Q: What does r2SCAN+rVV10 give for gadolinium sesquichloride (Gd2Cl3) (C2/m, no. 12)?
A: The magnetic moment per atom is 0.0 Bohr magnetons per atom.

Q: What does r2SCAN+U give for CoTe6O13 (P-1, no. 2)?
A: The magnetic moment per atom is 0.0 Bohr magnetons per atom.

Task: estimate the r2SCAN result for CeOs4P12 (Im-3, no. 204).
Answer: magnetic moment per atom 0.0 Bohr magnetons per atom

In experiments on VP0.5O2.5 (alloy, C2/c), the saturation moment per atom is 0.0675 μB (2 K, magnetisation).
Task: estimate the r2SCAN result for beta-V2O(PO4) (I41/amd, no. 141).
Answer: magnetic moment per atom 0.6 Bohr magnetons per atom

Q: What does r2SCAN give for U20Si16C3 (P6/mmm, no. 191)?
A: The magnetic moment per atom is 0.9 Bohr magnetons per atom.

Task: estimate the r2SCAN result for brownmillerite-type Ca2MnAlO5.
Answer: magnetic moment per atom 0.4 Bohr magnetons per atom

Q: What does r2SCAN+U give for cubic strontium manganite?
A: The magnetic moment per atom is 0.0 Bohr magnetons per atom.

Q: What does r2SCAN give for SrPdIrO6 (P-31c)?
A: The magnetic moment per atom is 0.0 Bohr magnetons per atom.

In experiments on ZnMnF6 (R-3), the saturation moment per atom is 0.359 μB (LiSbF6 type, 4.2 K, magnetization vs 1/H).
Task: estimate the r2SCAN+U result for ZnMnF6 (R-3, no. 148).
Answer: magnetic moment per atom 0.4 Bohr magnetons per atom

Task: estimate the r2SCAN+U result for SrVSiO5 (C2/c, no. 15).
Answer: magnetic moment per atom 0.0 Bohr magnetons per atom

Task: estimate the r2SCAN+U result for BaMo2O2(P2O7)2 (P21/c, no. 14).
Answer: magnetic moment per atom 0.0 Bohr magnetons per atom

Q: What does r2SCAN give for Ca3CrN3 (Cmcm, no. 63)?
A: The magnetic moment per atom is 0.0 Bohr magnetons per atom.

Task: estimate the r2SCAN result for CaNbF6 (C2/m, no. 12).
Answer: magnetic moment per atom 0.1 Bohr magnetons per atom

Q: What does r2SCAN+U give for betaII-lithium iron silicate?
A: The magnetic moment per atom is 0.0 Bohr magnetons per atom.

Q: What does r2SCAN give for GaCr4Se8 (F-43m)?
A: The magnetic moment per atom is 0.8 Bohr magnetons per atom.

Q: What does r2SCAN+rVV10 give for AuIrF6 (P-1, no. 2)?
A: The magnetic moment per atom is 0.2 Bohr magnetons per atom.

Task: estimate the r2SCAN result for RuIr3O8 (Immm).
Answer: magnetic moment per atom 0.0 Bohr magnetons per atom

Task: estimate the r2SCAN+rVV10 result for CsGdS2 (R-3m).
Answer: magnetic moment per atom 0.0 Bohr magnetons per atom

Task: estimate the r2SCAN+U result for MnUO4 (Imma).
Answer: magnetic moment per atom 0.8 Bohr magnetons per atom

Q: What does r2SCAN+U give for MgFe(CO3)2 (P-1)?
A: The magnetic moment per atom is 0.0 Bohr magnetons per atom.

Task: estimate the r2SCAN+U result for Cr2TiO5 (Cmcm, no. 63).
Answer: magnetic moment per atom 0.8 Bohr magnetons per atom

Q: What does r2SCAN give for CuU3O10 (P-1, no. 2)?
A: The magnetic moment per atom is 0.0 Bohr magnetons per atom.

Task: estimate the r2SCAN result for Ba4LaIr3O12 (C2/m, no. 12).
Answer: magnetic moment per atom 0.0 Bohr magnetons per atom

Task: estimate the r2SCAN+rVV10 result for CrSiSe3 (R-3, no. 148).
Answer: magnetic moment per atom 0.0 Bohr magnetons per atom